Simulation summary

When HfPt₂Se₆ in #12 is calculated with rSCAN, the computed minimum direct band gap is 1.084 eV.
When SnTeS₄ in #2 ((100)-plane biaxial strain: +1%) is calculated with evGW@r2SCAN, the computed minimum direct band gap is 1.769 eV.
We ran rVV10 on C15H10O2 in P-1 (at 2 GPa) (remark: doubtful: the cell isn't fully relaxed) and found that its computed minimum direct band gap is 1.535 eV.
When K₅PdAgO₂ in #123 (uniaxially strained by +1% along [001]) is calculated with M06-2X (remark: doubtful), the computed minimum direct band gap is 3.327 eV.
We ran WC on MgCd3Se4 in R3m and found that its computed minimum direct band gap is 0.697 eV.
When C₃Br₃N₃ in #15 is calculated with r2SCAN50+SOC, the computed minimum direct band gap is 7.431 eV.
Measurements on ScNbO4 (monoclinic wolframite-type, P2/c) find a band gap of 4.8 eV (powder, UV-vis diffuse reflectance). When ScNbO₄ (scandium orthoniobate) in #141 is calculated with LDA, the computed minimum direct band gap is 3.425 eV.
We ran r2SCANh on In2Ga3Al3Sb8 in P3m1 and found that its computed minimum direct band gap is 0.755 eV.
We ran HSE06 on NaBaTiBiO₆ in #216 ((001)-plane biaxial strain: -0.5%) (remark: doubtful: two programs disagree under PBEsol) and found that its computed minimum direct band gap is 2.431 eV.
We ran HSE06+D3(BJ) on C2HCl5 in Pnma (+1.6% uniaxial strain along [001]) and found that its computed minimum direct band gap is 6.082 eV.
When Cs₂KSnOF₅ in #107 is calculated with PBEsol, the computed minimum direct band gap is 2.969 eV.
When Pb₂Cd₄Se₃Te₃ in #8 (pressurized to 4.5 GPa) is calculated with PBEsol, the computed minimum direct band gap is 0.844 eV.
We ran HSE06 on chalcopyrite magnesium germanium diarsenide (pressurized to 0.5 GPa) and found that its computed minimum direct band gap is 1.593 eV.
We ran TASK on BiSe₂ (bismuth diselenide) in #12 ((001)-plane biaxial strain: +1.5%) and found that its computed minimum direct band gap is 1.357 eV.
When Y₆ScAlN₈ in #10 is calculated with HSE06, the computed minimum direct band gap is 1.180 eV.
When Ca₄ZnS₅ in #166 is calculated with PBEsol, the computed minimum direct band gap is 2.626 eV.
We ran DSH on C₁₃H₁₁Br₂N₂Sb in #8 and found that its computed minimum direct band gap is 4.466 eV.
In the lab, CdGeP2 (chalcopyrite, I-42d) shows a band gap of 1.8 eV (77 K, direct, band-band peak, E parallel to c, undoped, photoluminescence). We ran HSE06 on cadmium germanium diphosphide chalcopyrite ((110) in-plane biaxial strain of +2.4%, no out-of-plane cell relaxation) and found that its computed minimum direct band gap is 1.400 eV, its optical transition energy (median) is 4.603 eV, its strain energy is 13.20 meV atom⁻¹ and its avg. in-plane stress (+ = tension) is 3.821 GPa.
We ran HSE06 on CaC₂N₂S₂ in #15 and found that its computed minimum direct band gap is 4.823 eV.
As measured, C22F14 (P21/c) has an optical gap of 1.78 eV (film, spectroscopic ellipsometry). We ran ωB97X on C₂₂F₁₄ (tetradecafluoropentacene) in #12 and found that its computed minimum direct band gap is 7.305 eV.
We ran r2SCAN on GeTiO3 in P4mm (at 16 GPa) and found that its computed minimum direct band gap is 2.571 eV.
We ran RS-DDH on SbGaO₂S in #99 and found that its computed minimum direct band gap is 3.394 eV.
We ran DSH on Lu3Cu3SeS5 in P31m (+3% shear strain between [1-100] and [11-20]) and found that its computed minimum direct band gap is 3.408 eV.
When Mg3Zn3S2Se4 in P3m1 (at 1 GPa) is calculated with r2SCAN, the computed minimum direct band gap is 2.447 eV.
When CaB₄O₇ (calcium tetraborate) in #63 is calculated with PBEsol, the computed minimum direct band gap is 6.877 eV.
We ran LDA on Al₂SSeTe in #8 (with the lattice vectors of Ga₂SSeTe) and found that its computed minimum direct band gap is 1.177 eV.
We ran HSE03 on NaCaLaBr₆ in #143 and found that its computed minimum direct band gap is 4.856 eV.
As measured, CdSnP2 (I-42d) has a band gap of 1.17 eV. When cadmium tin diphosphide chalcopyrite is calculated with LDA, the computed minimum direct band gap is 0.199 eV.
When PbHgZnSe₃ in #156 is calculated with AM05, the computed minimum direct band gap is 1.095 eV.
We ran N12 on Sr₂BiSbO₆ in #148 (pressurized to 4 GPa) and found that its computed minimum direct band gap is 3.055 eV.
When Cd₂Si₂Sb₃P in #5 is calculated with HISS, the computed minimum direct band gap is 1.392 eV.
We ran HSE06 on NaHgPbSb in F-43m (remark: doubtful: the gap is so narrow that the bands may be crossed or inverted) and found that its computed minimum direct band gap is 0.484 eV.